DFT results

When tellurium-I (+0.5% (0001) biaxial strain) is calculated with PBEsol, the cell volume per atom is 32.0 Å^3/atom. As measured, unstrained Te (P3121) has a volume of 33.99 Å³/atom (diffraction). When Ta2LuLaO8 (space group P2, no. 3) is calculated with PBE, the cell volume per atom is 13.3 Å^3/atom. We ran PBEsol on GeSi3 (space group R3m) (at 2 GPa) and found that its cell volume per atom is 20.3 Å^3/atom. We ran PET-MAD-S 1.6 (machine-learned potential) on In2PAs (space group C2) and found that its Debye temperature from elastic wave velocities is 252.8 K. We ran PBE on GaScY6N8 (space group C2/m, no. 12) (+1% [001] uniaxial strain) and found that its electron effective mass is 0.22 m₀. We ran revPBE on ordered Cd0.5Zn0.5Te (space group P3m1, no. 156) (+1.6% (0001) biaxial strain) and found that its orientationally averaged effective hole mass (harmonic average) is 0.228 m₀. We ran PBEsol on R-phase bismuth ferrite (+0.75% (0001) biaxial strain) and found that its total magnetic moment per atom is 0.00 μB per atom. Experiment gives BiFeO3 (perovskite) a saturation moment per atom of 0.01 μB (in a saturating field, 5 K, weak ferromagnetism of canted antiferromagnet, epitaxial film, SQUID magnetometry). We ran LDA on ordered Al0.5Ga0.5P (space group P-4m2, no. 115) and found that its cell volume per atom is 20.0 Å^3/atom. We ran PBEsol on Ga4N3P (space group P3m1, no. 156) (constrained to the Al4N3P lattice) and found that its electronic density of states near the Fermi level (within about 0.2 eV) is 0.048 states/eV per atom. When Pb2SnTiO6 (space group P21/c) (+3% biaxial strain in the (001) plane, other dimensions held) is calculated with LDA (remark: doubtful), the orientationally averaged effective hole mass (harmonic average) is 1.108 m₀. When wurtzite Si0.5Ge0.5 is calculated with PET-OMat-S (machine-learned potential) (remark: without LO-TO splitting), the highest phonon wavenumber at q = 0 (without LO–TO splitting) is 398 cm⁻¹. Experimentally, Si0.5Ge0.5 (diamond-type random alloy, Fd-3m) has a highest zone-centre phonon of 490 cm⁻¹ (film, 300 K, Raman scattering). We ran PBEsol on Al3Ga3In2N8 (space group Pm, no. 6) (-3% (001) biaxial strain) and found that its electron effective mass is 0.20 m₀.